rigid-ion Morse (force field) gives Ge1 O8 Si3 (C2) (uniaxially strained by -1% along [010]) a cell volume per atom of 14.3 Å^3/atom.

DFT-PBE predicts that Cd2 S1 Se1 (P3m1) (-4.5% (0001) biaxial strain) has a minimum optical phonon frequency ω_min at the Γ point (imaginary modes negative) of 32.49 cm⁻¹.

DFT-PBE gives a two-dimensional crystal of Se4 Sn1 Ti1 (biaxial strain ε∥ = -0.75%) a vacuum work function of 5.58 eV.

DFT-PBE predicts that Co3 Ru1 Si8 (Cmmm) has a cell volume per atom of 13.4 Å^3/atom.

DFT-PBE gives Al1 As1 Co2 Y2 (P4mm) a density of states N(E) averaged over approximately EF ± 0.2 eV of 0.852 states/eV per atom, a spin polarization P close to the Fermi level of 29.47 % and a max. atomic spin moment ms of 0.325 μB.

r2SCAN+SOC gives LaIrSi3 (I4mm) (-3% biaxial strain in the (001) plane) a cell volume per atom of 17.4 Å^3/atom. Measurements on unstrained LaIrSi3 (I4mm) find a volume of 17.99 Å³/atom (diffraction).

TPSS predicts that WMoS4 (P-6m2) (+2% biaxial strain in the (0001) plane) has a calculated energy band gap of 0.54 eV. Experiment gives unstrained WMoS4 (alloy, P63/mmc) a band gap of 1.4 eV (photoluminescence at ambient conditions).

DFT-PBE predicts that CdCo2O4 (Pmmn) (remark: doubtful) has an average electron effective mass of 0.62 m_0.

rigid-ion Morse (force field) predicts that Mg1 O6 Zn5 (R3) (+3% (10-10) biaxial strain) has a cell volume per atom of 12.0 Å^3/atom.

BLYP predicts that CoCu3 (Cmmm) (+1% uniaxial strain along [100]) has a total magnetic moment per atom of 0.33 Bohr magnetons per atom.

hybrid DFT (HSE06) gives anatase-type SnO2 (I41/amd) a calculated smallest valence-to-conduction band gap at the same k-point of 3.749 eV. In the lab, SnO2 (P42/mnm) shows a band gap of 3.47 eV (298 K).

SevenNet-0 (machine-learned potential) predicts that Al2 As6 Ga5 Sb1 (R3m) has an enthalpy of formation of -0.34 eV atom⁻¹.

DFT-PBEsol predicts that KF (Fm-3m) (+2% uniaxial strain along [001]) (remark: without LO-TO splitting) has a highest phonon wavenumber at q = 0 (without LO–TO splitting) of 189 cm⁻¹. As measured, unstrained KF (Fm-3m) has a highest zone-centre phonon of 185.8 cm⁻¹.

DFT-PBE gives fluorite-type NiSi2 ([001]–[110] shear strain: +0.75%) a nearest-neighbor distance averaged over all atoms of 2.353 Å, a shortest Si–X distance (X in the first shell) of 2.353 Å and a longest center-to-vertex distance in the Si coordination polyhedron of 2.361 Å.

DFT-PBEsol predicts that C1 N1 Nb2 (Pmmn) (uniaxially strained by +2% along [001]) has a cell volume per atom of 10.9 Å^3/atom.

SevenNet-l3i5+D3(BJ) (machine-learned potential) gives MgCd2HgSe4 (Cm) a minimum optical phonon frequency ω_min at the Γ point (imaginary modes negative) of 23.49 cm⁻¹.

DFT-PBEsol predicts that Y1 Zn2 (Fd-3m) (cell parameters taken from HfZn2) has a Hill-averaged Poisson ratio of 0.299, a speed of sound (longitudinal, polycrystalline) of 5.455 km/s, a transverse elastic wave velocity in the polycrystal of 2.922 km/s and a Debye temperature derived from elastic moduli of 387.5 K.

SCAN predicts that Cd1 Cu2 Zr1 (Fm-3m) has a cell volume per atom of 15.8 Å^3/atom.

PET-OMat-S (machine-learned potential) gives Sc4IrPtGa2 (R-3m) (-1.6% biaxial strain in the (0001) plane) a strain-induced change in total energy of 5.751 meV per atom and an average in-plane stress (tensile positive) of -3.216 GPa.

SCAN predicts that In1 N2 Sc1 (P4/mmm) has an average electron effective mass of 0.11 m_0.

PBE0@PBE gives Mg1 O3 Zn2 (P3m1) (+2.25% (0001) biaxial strain) a calculated smallest valence-to-conduction band gap at the same k-point of 3.596 eV. In experiments on Mg1 O3 Zn2 (alloy, P63mc), the band gap is 3.99 eV (film, optical transmission).

DFT-PBEsol predicts that Ga1 In2 N1 Sb2 (P3m1) has an enthalpy of formation of 0.19 eV atom⁻¹.

SevenNet-0 (machine-learned potential) predicts that ScNb2VB4 (P1) (P1 order with 59% unlike pairs) has a bulk modulus of 204 GPa.

RPBE predicts that Mo1 N2 W1 (P-6m2) (cell parameters taken from TaMoN2) has a density of states N(E) averaged over approximately EF ± 0.2 eV of 0.601 states/eV per atom.